Calculated properties

CrOsCo$_4$Al$_2$ (R-3m, no. 166) by DFT-r2SCAN (remark: doubtful: it includes the strain energy of another functional's geometry) -> E$_f$ -0.2 eV atom⁻¹
MgZn$_3$O$_4$ (Pm, no. 6), uniaxial strain ε = +1.5% along [001] by HSE06@PBE -> theoretical energy band gap 3.1 eV [experimental value: MgZn3O4 (alloy, P63mc): band gap = 3.83 eV (film, optical absorption)]
MgAlInPbO$_6$ (R3, no. 146) by MVS -> theoretical minimum vertical band gap 2.718 eV
ZnAs$_2$Te (R3m, no. 160) by r2SCAN+D3(BJ) -> hole effective mass (harmonic mean over directions) 0.259 m_e
PbMoF6 (P312), +3% uniaxial strain along [0001] by DFT-PBEsol -> maximum site-projected spin moment 1.646 μ_B, total energy per atom referenced to zero strain 1.427 meV atom⁻¹, uniaxial tensile stress (negative in compression) 0.861 GPa
NaSbO$_3$ (Cmcm, no. 63), uniaxial strain ε = +2% along [010] by DFT-PBEsol -> effective mass of electrons 0.49 m_e
Ir$_5$Ag (P4/mmm, no. 123) by GAM -> lowest zone-center optical phonon frequency (negative if imaginary) 53.05 cm^-1
Mg$_3$LuSc$_2$N$_3$O$_3$ (C2/m, no. 12) by r2SCAN+D3(BJ) -> average volume per atom 11 A^3/atom
RaMnSeO$_6$ (P312, no. 149), at p = 6 GPa by BEEF-vdW -> average volume per atom 14 A^3/atom
ZnAs2 (Pna21) by DFT-PBEsol -> effective mass of electrons 0.46 m_e [experimental value: ZnAs2 (monoclinic, P21/c): electron mass = 0.35 m_e]
TiIrCoCu (F-43m, no. 216), using the TiIrCoAl cell parameters by r2SCAN+rVV10 -> DOS near E$_F$ (about ±0.2 eV) 0.926 states/eV per atom, average v$_F$ 2.220 10⁵ m/s, spin polarization near the Fermi level -75.50 %, maximum site-projected spin moment 1.508 μ_B
C$_3$H$_5$Br$_5$NNb (Pna2$_1$, no. 33) by r2SCAN+D3(BJ) (remark: doubtful) -> hole effective mass (harmonic mean over directions) 4.797 m_e
CoTi2Se4 (C2/m) by DFT-PBEsol -> DOS near E$_F$ (about ±0.2 eV) 0.596 states/eV per atom, spin polarization near the Fermi level -15.03 %, maximum site-projected spin moment 0.405 μ_B
Ti3MoB4 (R-3m) by SCAN (remark: doubtful: it includes the strain energy of another functional's geometry) -> E$_f$ -0.4 eV atom⁻¹
MgHg$_2$ZnTe$_4$ (R3m, no. 160), R3m atomic arrangement with 30% mixed pairs by DFT-HSE06 -> E$_f$ -0.5 eV atom⁻¹
Mn$_3$Co$_5$Pd$_2$ (P3m1, no. 156) by PET-OMat-S (machine-learned potential) -> lowest zone-center optical phonon frequency (negative if imaginary) 44.76 cm^-1